Computed values

We ran DFT (PBEsol) on a (110) thin film of Ge2NiTi (slab thickness of about 10 Å, indexed in the ordered cell, Ni atoms nearest the surface replaced with Pt) and found that its work function is 4.62 eV.
We ran DFT (r2SCAN) on a (100) thin film of OsSb2 (thickness: approx. 9 Å) and found that its work function is 4.66 eV.
We ran DFT-LDA on a sheet of TiSeTe (R3m) (5 layers) and found that its work function is 5.55 eV.
We ran DFT (r2SCAN) on the (11-20) surface of CaGa2 (P63/mmc) (9.0 Å film) and found that its work function is 3.87 eV.
Measurements on the (110) surface of AlNi (Pm-3m) find a work function of 4.8 eV (single crystal, (110) face). We ran DFT-LDA on the B2 AlNi (110) surface (Pm-3m, cubic) (slab thickness = 22.5 Å) and found that its work function is 4.81 eV.
We ran PBE+D3(BJ) on a nanosheet of monoclinic HfTe4V (P2/m, monoclinic) (1-layer slab) and found that its work function is 4.80 eV.
We ran DFT (PBE) on the rhombohedral Co4Ni2Rh (11-20) surface (R3m, rhombohedral) (slab thickness = 5.1 Å) and found that its work function is 4.42 eV.
When the orthorhombic LaSi (100) surface (Cmcm, orthorhombic) (slab thickness = 11.5 Å) is calculated with DFT (r2SCAN), the work function is 3.43 eV.
We ran DFT (PBE) on the orthorhombic B2CoFe (010) surface (Pmc21, orthorhombic) (slab thickness = 11.8 Å) and found that its work function is 4.60 eV.
We ran DFT (PBE) on the hexagonal BaLu2Zr (11-20) surface (P-6m2, hexagonal) (slab thickness = 3.5 Å) and found that its work function is 1.61 eV.
When the rhombohedral FeNaO2 (11-20) surface (R-3m, rhombohedral) (slab thickness = 7.1 Å) is calculated with WC, the work function is 2.99 eV.
When the (100) surface of NbMo2 (Fmmm) (8.0 Å film) is calculated with WC, the work function is 3.47 eV.
We ran DFT (PBE) on the tetragonal Bi2Fe2Rb (101) surface (I4/mmm, tetragonal) (slab thickness = 10.5 Å) and found that its work function is 2.59 eV.
We ran DFT-LDA on a nanosheet of trigonal S2V (P-3m1, trigonal) (3 layers thick) and found that its work function is 5.73 eV.
When the monoclinic NbSb2 (110) surface (C2/m, monoclinic) (slab thickness = 13.4 Å) is calculated with DFT (PBEsol), the work function is 4.68 eV.
We ran DFT (PBE) on the tetragonal Be2CaGe2 (100) surface (P4/nmm, tetragonal) (slab thickness = 6.0 Å) and found that its work function is 4.15 eV.
We ran rev-vdW-DF2 on the cubic CoNi (001) surface (Fd-3m, cubic) (slab thickness = 5.2 Å) and found that its work function is 5.10 eV.
As measured, Ti (P63/mmc) has a work function of 4.45 eV ((0001) face). We ran DFT (PBE) on the ω-Ti (0001) surface (slab thickness = 10.4 Å) and found that its work function is 3.59 eV.
When the trigonal Co2NiSi6 (11-20) surface (P-3m1, trigonal) (slab thickness = 7.5 Å) is calculated with DFT (PBEsol), the work function is 5.06 eV.
We ran DFT (r2SCAN) on the (100) surface of IrCoNiSi6 (I4mm) (7.7 Å film) and found that its work function is 4.89 eV.
When the tetragonal As2Ni4Zr (001) surface (P42/mnm, tetragonal) (slab thickness = 3.7 Å) is calculated with WC, the work function is 4.51 eV.
When neutral Sb on the Se site (site 2 of 2) in a sheet of BiSb3Se2Te4 (supercell of 20 atoms) is calculated with DFT (PBE) (remark: doubtful), the work function is 4.99 eV.
When the monoclinic AuCu2Sn3 (110) surface (C2/m, monoclinic) (slab thickness = 4.1 Å) is calculated with DFT-LDA, the work function is 4.50 eV.
When the rock salt AsY (001) surface (slab thickness = 17.2 Å) is calculated with DFT (PBEsol) (remark: doubtful), the work function is 4.11 eV.